At the MS2 level, tetragonal Se5 Sn1 Zn4 (I4̄m2, no. 119) shows an average electron effective mass of 0.47 m_0.

At the HSE06 hybrid DFT level, monoclinic Ag1 Cu1 Se4 Sn1 Zn1 (C2, no. 5) (C2-type ordering) shows a calculated E_gap of 0.97 eV. As measured, Ag1 Cu1 Se4 Sn1 Zn1 (alloy, I-4) has a band gap of 1.12 eV (film).